{"compound": "NaCrTiS4", "space_group": "Cm", "system": "under an applied pressure of 10 GPa", "method": "DFT-PBEsol", "lowest zone-center optical phonon frequency (negative if imaginary) [cm⁻¹]": 121.4}
{"compound": "RbSbTe2", "space_group": "R-3m", "method": "DFT (r2SCAN)", "enthalpy of formation [eV atom⁻¹]": -0.61}
{"compound": "In2Ga2N3As", "space_group": "Pmm2", "system": "lattice fixed to that of In2Al2N3As", "method": "DFT (r2SCAN)", "lowest zone-center optical phonon frequency (negative if imaginary) [cm⁻¹]": 59.57}
{"compound": "TiMo5Al2C4", "space_group": "P3m1", "method": "DFT (r2SCAN)", "calculated density [g cm⁻³]": 7.030, "mean distance to the closest neighbouring atom [Å]": 2.222, "unit-cell parameter a [Å]": 3.033, "unit cell dimension c [Å]": 18.67, "d_avg (Mo site to first-shell neighbours) [Å]": 2.150}
{"compound": "Rb3LaBr6", "space_group": "C2/m", "method": "optB88-vdW", "enthalpy of formation [eV atom⁻¹]": -2.24}
{"compound": "AgPtCuAl", "space_group": "Pmmm", "method": "DFT (r2SCAN)", "remark": "without LO-TO splitting", "maximum zone-center phonon frequency (no LO-TO splitting) [cm⁻¹]": 246}
{"compound": "MoIrPt8", "space_group": "P4/m", "method": "r²SCAN+SOC", "electronic DOS in a window of about ±0.4 eV centered on the Fermi energy [states/eV per atom]": 0.920}
{"compound": "LiInS2 (lithium thioindate)", "space_group": "I41/amd", "method": "DFT (LDA)", "CBM effective mass [m_e]": 0.49}
{"compound": "GaAl2PAs2", "space_group": "I-4m2", "method": "vdW-DF3-opt1", "calculated bandgap [eV]": 1.40}
{"compound": "Bi3SbS4Br4", "space_group": "P1", "method": "DFT (LDA)", "directionally averaged hole effective mass (harmonic mean) [m_e]": 0.985}
{"compound": "YAg", "space_group": "P63/mmc", "method": "DFT (r2SCAN)", "remark": "without LO-TO splitting", "maximum zone-center phonon frequency (no LO-TO splitting) [cm⁻¹]": 139}
{"compound": "RhBr3 (rhodium(III) bromide)", "space_group": "C2/m", "method": "GW (G0W0 from HSE06)", "calculated bandgap [eV]": 3.09}
{"compound": "Ca4AsS2Cl", "space_group": "I4/mmm", "method": "mTASK", "CBM effective mass [m_e]": 0.45}
{"compound": "hexagonal close-packed ruthenium", "method": "PBEsol+DMFT", "largest long-lived d-shell local moment in the paramagnetic state [μ_B]": 0.096, "largest equal-time local magnetic moment of any d shell [μ_B]": 1.586, "mass enhancement m*/m": 1.187}
{"compound": "W2Mo2Si7Ge", "space_group": "I4mm", "system": "under an applied pressure of 4.5 GPa", "method": "DFT-PBEsol", "lowest zone-center optical phonon frequency (negative if imaginary) [cm⁻¹]": 156.0}
{"compound": "CsRb2MgBr5", "space_group": "Immm", "system": "-1.5% (100) biaxial strain", "method": "hybrid DFT (HSE06)", "calculated direct gap E_g,dir [eV]": 5.017}
{"compound": "β-beryllium nitride", "system": "+2.4% (0001) biaxial strain", "experiment": "Be3N2 (Ia-3): band gap = 3.8 eV (film, ellipsometry)", "method": "RS-DDH", "calculated bandgap [eV]": 5.28}
{"compound": "Mo2InGaO6", "space_group": "Pm", "method": "DFT (r2SCAN)", "remark": "without LO-TO splitting", "maximum zone-center phonon frequency (no LO-TO splitting) [cm⁻¹]": 678}
{"compound": "Ta2PtPd", "space_group": "Cmmm", "system": "+1.5% biaxial strain in the (001) plane, other dimensions held", "method": "hybrid DFT (HSE06)", "lowest zone-center optical phonon frequency (negative if imaginary) [cm⁻¹]": 51.34}
{"compound": "cubic double perovskite barium zinc tungstate", "experiment": "static permittivity = 29.1 (ceramic, at 6.8 GHz, sintered at 1330 C)", "method": "DFT (r2SCAN)", "remark": "doubtful: two programs disagree under PBEsol", "total (electronic + ionic) dielectric constant": 31.9}
{"compound": "Ta3Cu2", "space_group": "I4/mmm", "method": "SevenNet-l3i5 (machine-learned potential)", "remark": "without LO-TO splitting", "maximum zone-center phonon frequency (no LO-TO splitting) [cm⁻¹]": 203}
{"compound": "AgInAt4", "space_group": "I-4", "method": "PET-MAD-S 1.6 (machine-learned potential)", "bulk modulus B_0 [GPa]": 10}
{"compound": "Na2SrSnTe4", "space_group": "I-42m", "method": "PET-MAD-S 1.6 (machine-learned potential)", "lowest zone-center optical phonon frequency (negative if imaginary) [cm⁻¹]": 39.57}
{"compound": "Nb2Hf2GeSi", "space_group": "P4mm", "system": "lattice fixed to that of Nb2Ti2GeSi", "method": "DFT (r2SCAN)", "mean distance to the closest neighbouring atom [Å]": 2.577, "⟨d_NN⟩ (Hf site, 8-fold coordination) [Å]": 2.643}
{"compound": "InAl2P3", "space_group": "I-4m2", "system": "+2% [001] uniaxial strain", "method": "DFT (r2SCAN)", "lowest zone-center optical phonon frequency (negative if imaginary) [cm⁻¹]": 92.05, "lattice thermal conductivity at 300 K, averaged over x, y and z [W/mK]": 34.63, "phonon thermal conductivity κ_ph in the plane normal to c at 300 K [W/mK]": 40.46, "lattice thermal conductivity (κ_xx + κ_yy + κ_zz)/3 at 300 K with one isotope per element [W/mK]": 34.71}
{"compound": "PbSb2O6 (lead metaantimonate)", "space_group": "C2/m", "method": "HSEsol", "remark": "without LO-TO splitting", "maximum zone-center phonon frequency (no LO-TO splitting) [cm⁻¹]": 793}
{"compound": "antiperovskite Mn4N", "space_group": "Pm-3m", "system": "at 3 GPa", "experiment": "Mn4N (Pm-3m) at ambient pressure: volume = 11.57 Å³/atom (diffraction)", "method": "DFT-PBEsol", "average volume per atom [Å^3/atom]": 9.9}
{"compound": "In4TeSeS2", "space_group": "R3m", "method": "vdW-DF3-opt2", "remark": "doubtful: the gap is so narrow that the bands may be crossed or inverted", "calculated bandgap [eV]": 0.07}
{"compound": "InAu2AsSe4", "space_group": "P1", "method": "DFT (r2SCAN)", "transverse wave speed c_T in a polycrystalline solid [km/s]": 1.057, "Debye temperature from elastic wave velocities [K]": 114.9}
{"compound": "LaIrP", "space_group": "I41md", "method": "DFT-PBEsol", "electronic DOS in a window of about ±0.2 eV centered on the Fermi energy [states/eV per atom]": 0.610, "isotropically averaged Drude plasma energy [eV]": 3.097, "ω_p (basal plane) [eV]": 3.221, "Drude ħω_p (c-axis component) [eV]": 2.831, "bulk resistivity × MFP, directional mean [10⁻¹⁶ Ω m²]": 19.39, "in-plane ρ_0 × λ (⊥ c) [10⁻¹⁶ Ω m²]": 17.87}
{"compound": "Y2TiInN", "space_group": "P4/mmm", "method": "DFT (r2SCAN)", "calculated density [g cm⁻³]": 5.869, "mean distance to the closest neighbouring atom [Å]": 2.456, "unit-cell parameter a [Å]": 4.920, "unit cell dimension c [Å]": 4.144, "⟨d_NN⟩ (Ti site, 2-fold coordination) [Å]": 2.072}
{"compound": "SrCaCd2", "space_group": "Fm-3m", "method": "hybrid DFT (HSE06)", "electronic DOS in a window of about ±0.2 eV centered on the Fermi energy [states/eV per atom]": 0.578, "mean magnitude of the group velocity on the Fermi surface [10⁵ m/s]": 8.173, "G_Hill [GPa]": 17.45, "VRH-averaged elastic modulus E [GPa]": 43.18, "elastic stiffness coefficient c11 [GPa]": 42.05, "elastic stiffness coefficient c12 [GPa]": 20.03}